DFT results

| Formula | Symmetry | Case | Functional | Remark | Result | measured |
|---|---|---|---|---|---|---|
| MgTm4Fe | F-43m | - | DFT (PBE) | - | heat of formation -0.04 eV atom⁻¹ | - |
| Sr2SO5 | C2/m | - | DFT (PBEsol) | without LO-TO splitting | top zone-centre optical mode 1114 cm^-1 | - |
| InGa3N4 | P63mc | +3.38% shear strain between [1-100] and [0001] | r2SCAN meta-GGA | - | calculated E_g^dir 1.476 eV | In0.25Ga0.75N (alloy, wurtzite, P63mc): band gap = 2.71 eV (film, spectroscopic ellipsometry) |
| orthorhombic Ti3W3Zr2Si8 | Pmm2 | uniaxial strain ∥ [001]: +1.5% | DFT (PBE) | - | maximum first-shell Si–neighbour separation r_max 3.123 Å | - |
| pyrite FeS2 | Pa-3 | - | HSE06 hybrid DFT | - | calculated VBM–CBM gap 1.90 eV | - |
| GeSb2SeTe3 | - | 2D sheet, uniaxial ε = +0.5% along the shortest lattice translation | DFT-LDA | - | strain-induced change in total energy 0.146 meV/atom; σ_2D (uniaxial, tensile positive) 0.468 N/m | - |
| CdMgZn2Se4 | P-42m | +2.4% biaxial strain in the (110) plane | SCAN | - | hole effective mass (harmonic mean over directions) 0.323 m_0 | - |
| orthorhombic SiPbN2F2 | Cmmm | at 5 GPa | AM05 | - | cell volume per atom 11.6 Å3/atom | - |